Calculated properties

MS-B86bl run on IrPd7 (Fm-3m), neutral Ir vacancy, 32-atom cell, Ir-rich finished: E_f = 1.19 eV
LAK run on H2HfTe(11-20) (R3m), 5.3 Å thick film (remark: doubtful: it includes the strain energy of another functional's geometry) finished: γ_surf = 0.45 J/m²
DFT-r2SCAN run on stannite-type CdCu2SnTe4, Ag dopant on a Cu site (Ag_Cu), 1/8 substitution finished: substitutional energy = 0.07 eV
r²SCAN+D3(BJ) run on ZrSn3Se6Te2 (P1) (remark: doubtful: the cells may differ in a second way, such as a distortion that only some of them made, so their differences needn't come from the stated change) finished: density of states within about 0.4 eV of the Fermi energy = 0.358 states/eV per atom
DFT-HSE06 run on Al2As2InP (P3m1), neutral As on the In site (As_In) (next to 3 As and 1 P), 48-atom host supercell, chemical potentials taken from the elemental phases (remark: doubtful: it includes the strain energy of another functional's geometry) finished: E_f = 1.81 eV
DFT-r2SCAN run on Cu2NiSn4 (R-3m), Fe dopant on a Cu site (Fe_Cu), 1/8 substitution finished: substitutional energy = 0.30 eV
DFT-r2SCAN run on dolomite-type C2CaCoO6, neutral C-site vacancy (V_C), periodic cell with 40 atoms finished: average outward breathing displacement of the defect's nearest neighbours = 0.284 angstrom, maximum host-atom displacement = 0.463 angstrom
PET-OMAD-S (machine-learned potential) run on IrNb2Rh (P4/mmm), neutral Nb on the Ir site (Nb_Ir), 32-atom host supercell, chemical potentials taken from the elemental phases finished: E_f = 1.93 eV
DFT-PBEsol run on InS6Sc3 (R3), As dopant on a S site (As_S) (site 2 of 2), 1/24 substitution finished: substitutional energy = 2.61 eV
DFT-r2SCAN run on Ag2Pd6Pt(100) (C2/m), 8.3 Å thick film finished: workfunction = 4.67 eV
DFT-r2SCAN run on BaSrCaAg3O6 (Cm) (remark: doubtful: the cell and its end members may not have kept one structure) finished: mixing enthalpy with respect to C2/m BaSr2Ag3O6 and C2/m BaCa2Ag3O6 = 0.889 meV/atom
DFT-PBEsol run on Al2MnO8W (Cmmm) finished: largest local spin magnetic moment μ_spin = 2.449 Bohr magnetons
DFT-HSE06 run on S3SeTe2Y4 (C2) finished: compression modulus = 48 GPa
r²SCAN+rVV10 run on MgPbS2(11-20) (R-3m), 7.8 Å thick film finished: γ_surf = 0.58 J/m²
DFT-r2SCAN run on AgBa4CuO8 (Cmmm) finished: density of states within about 0.4 eV of the Fermi energy = 0.503 states/eV per atom, mixing enthalpy with respect to I4/mmm Ba2CuO4 and I4/mmm Ba2AgO4 = -0.413 meV/atom
DFT-HSE06 run on Ba2Cd2Cu2S5(100) (C2/m), 13.2 Å thick film finished: calculated E_g^dir = 2.225 eV; vs experimental value: bulk Ba2Cd2Cu2S5 (C2/m): band gap = 2.21 eV (UV-vis diffuse reflectance)
DFT-r2SCAN run on Sc2Te3 (Fddd) finished: ΔH_f = -1.45 eV atom⁻¹
PBEsol+D3 run on O2Sn(001) (Pnma), 5.6 Å thick film finished: VBM depth below vacuum = 7.85 eV; vs experimental value: O2Sn (rutile, P42/mnm): ionisation energy = 8.5 eV
DFT-PBEsol run on GaMg4Sn5(110) (P4/mmm), 9.4 Å thick film finished: γ_surf = 0.52 J/m²
r²SCAN+D3(BJ) run on Mo2S7TeV2 (P3m1) finished: a = 3.216 angstrom, lattice parameter c = 24.69 angstrom
HSE06+D3 run on MgO4Sn3 (C2/m) finished: a = 9.612 angstrom, lattice parameter b = 10.73 angstrom, lattice parameter c = 7.165 angstrom, density ρ = 5.324 g/cm^3, average nearest-neighbor distance ⟨d_NN⟩ = 2.090 angstrom, β angle of the conventional unit cell = 131.4 degrees
HISS run on Br4Cs2I2Sn (I4/mmm) finished: calculated E_gap = 2.30 eV; vs experimental value: Br4Cs2I2Sn (alloy, Fm-3m): optical gap = 1.63 eV (film, UV-vis-NIR absorption edge)
DFT-PBEsol run on Al6Co6Li6Nb4TaV (P1) finished: polycrystalline shear modulus in the Voigt-Reuss-Hill approximation = 85.65 GPa, Hill-averaged Young's modulus = 212.6 GPa, highest Γ-point phonon frequency of the simulation cell = 534.5 cm^-1, mixing enthalpy with respect to Cc Li3TaNb2Co3Al3 and Cc Li3Nb2VCo3Al3 = 0.889 meV/atom, ν (Hill average) = 0.241, aggregate compressional wave velocity V_P = 6.383 km/s
DFT-r2SCAN run on Au8Cu3 (C2/m) finished: a = 9.217 angstrom, lattice parameter b = 3.771 angstrom, lattice parameter c = 10.57 angstrom